First-principles data

Hg2Ag4Cl5Br (P3m1)
functional: PET-OMAD-S (machine-learned potential)
lowest zone-center optical phonon frequency (negative if imaginary): -34.95 cm^-1

YZn5 (P6/mmm)
functional: optB88-vdW
remark: doubtful: it includes the strain energy of another functional's geometry
formation energy per atom: -0.29 eV/atom

Y2GaAlP4 (Cm)
functional: PET-OMat-S (machine-learned potential)
lowest zone-center optical phonon frequency (negative if imaginary): 39.35 cm^-1

K2V5O13 (I4mm)
functional: PBE+U
a-axis lattice constant: 7.945 Å
lattice parameter c: 11.05 Å

Sr2Mn2O5 (P4/mmm), initially P4/mmm
functional: LDA
remark: not the ground state
N(E) within ~0.2 eV of EF: 0.141 states/eV per atom
degree of spin polarisation around EF: 27.57 %
largest single-site spin moment (m_max): 3.127 Bohr magnetons
measured: Sr2Mn2O5 (Pbam): ordered moment = 3.44 μB (for Mn, 20 K, neutron powder diffraction)

Ge3Si3N8 (R3)
functional: PBEsol
remark: without LO-TO splitting
highest-frequency Γ mode without LO–TO splitting: 902 cm^-1

ordered Sn0.2Si0.8C (Imm2), biaxial ε∥ = +1%, (001) plane
functional: PBEsol
a-axis lattice constant: 3.198 Å
cell length b: 16.07 Å
lattice parameter c: 4.453 Å
density: 4.226 g cm⁻³
mean nearest-neighbour distance: 1.913 Å
distance from tin to the closest atom in its first coordination shell: 2.114 Å

Ti3Se5Te (P3m1)
functional: LDA
N(E) within ~0.2 eV of EF: 0.333 states/eV per atom

MnP-type NiSi (Pnma)
functional: RPBE
volume: 12.5 Å^3/atom
measured: volume = 12.15 Å³/atom (diffraction)

Hf2Ag (I4/mmm)
functional: r²SCAN+rVV10
volume: 20.2 Å^3/atom

YInAl2N4 (R3m)
functional: PBEsol
hole effective mass mh* harmonically averaged over directions: 0.651 m_0

BiSbSe2Te (R3m)
functional: PET-OMAD-S+D3(BJ) (machine-learned potential)
bulk elastic modulus: 48 GPa
measured: BiSbSe2Te (alloy, R-3m): bulk modulus = 46.5 GPa (high-pressure X-ray diffraction)

PtNiSi (I-4m2)
functional: WC
remark: doubtful: it includes the strain energy of another functional's geometry
formation energy per atom: -0.61 eV/atom

Hf3SiO8 (Immm), atomic ordering with Immm symmetry
functional: HSE06
calculated band gap: 4.40 eV

Au5Bi (R32)
functional: r²SCAN+D3(BJ)
remark: doubtful
N(E) within ~0.2 eV of EF: 0.231 states/eV per atom

Lu4CoGe12 (Im-3m)
functional: PBE
formation energy per atom: -0.28 eV/atom

SnGe2Te3 (I4/mmm)
functional: SCAN
remark: doubtful: the gap is so narrow that the bands may be crossed or inverted
calculated Eg (direct): 0.148 eV

NbV3O8 (Cm), no spin
functional: PBE
N(E) within ~0.4 eV of EF: 0.397 states/eV per atom

Sn3GeO8 (Immm), +1.5% biaxial strain in the (100) plane, other dimensions held
functional: TPSS
hole effective mass mh* harmonically averaged over directions: 1.426 m_0

BiLaO3 (R3c)
functional: LDA
remark: doubtful: it includes the strain energy of another functional's geometry
formation energy per atom: -2.61 eV/atom

ordered Sc0.5In0.5N (R-3m), pressurized to 2 GPa
functional: PBEsol
volume: 11.9 Å^3/atom

zinc-blende CdSe (F-43m), +1.5% biaxial strain in the (111) plane
functional: PBEsol0
calculated band gap: 1.67 eV
measured: unstrained CdSe (sphalerite, F-43m): band gap = 1.7 eV (300 K, direct)

AgAu2Sn (F-43m)
functional: PBE
volume: 19.8 Å^3/atom

ordered GaP0.5Sb0.5 (P3m1)
functional: WC
volume: 24.7 Å^3/atom